Calculated properties

Formula & Space group & Method & Remark & Result & observed \\
\hline
InGeO$_{3}$ & P$\bar{3}$1m & hybrid DFT (HSE06) & - & calculated electronic band gap 2.80 eV & - \\
ordered Mg$_{0.2}$Cd$_{0.8}$O & P$\bar{6}$m2 & hybrid DFT (HSE06) & metallic, and in good metals electrons carry most of the heat; the lattice part leaves out scattering by electrons, so may be too high & a-axis lattice thermal conductivity at 300 K (BTE, HSE06) 4.30 W m-1 K-1; HSE06-BTE κ$_{l}$ ∥ b at 300 K 4.30 W m-1 K-1; lattice thermal conductivity along the c axis at 300 K (BTE, HSE06) 6.95 W m-1 K-1; MFP below which phonons contribute 50% of κ$_{lat}$ at 300 K (HSE06, BTE) 27.1 nm; average isotopically pure lattice thermal conductivity at 300 K (BTE, HSE06) 5.24 W m-1 K-1; four-phonon scattering fraction for heat-carrying phonons at 300 K (BTE, HSE06) 10.2 % & - \\
Hf3ZrN3 & I-43m & DFT (r2SCAN) & - & crystallographic density D$_{x}$ 11.86 g cm⁻³; energy above the lowest-energy combination of other phases 68 meV/atom; atomisation energy per atom 7.24 eV/atom; density of states at the Fermi level 0.45 per eV per atom & - \\
L12 YPt$_{3}$ & Pm$\bar{3}$m & DFT (r2SCAN) & - & ΔH$_{f}$ -1.06 eV/atom & formation enthalpy = -347.6 kJ/mol (direct synthesis calorimetry) \\
AgCuZnSnTe$_{4}$ & I$\bar{4}$ & hybrid DFT (HSE06) & - & calculated electronic band gap 0.43 eV & - \\
Zr$_{4}$Ga$_{5}$ (211) surface & I4/mmm & DFT (r2SCAN) & - & surface energy 1.64 J/m² & - \\
LiNi$_{4}$O$_{5}$ (001) surface & I4/m & DFT (r2SCAN) & - & surface energy 1.06 J/m² & - \\
InTi4N3 & P63/mmc & r2SCAN with the coupling to phonons & - & Sommerfeld coefficient γ (r2SCAN, SOC-corrected where applicable) 4.74 mJ/(mol K²) & - \\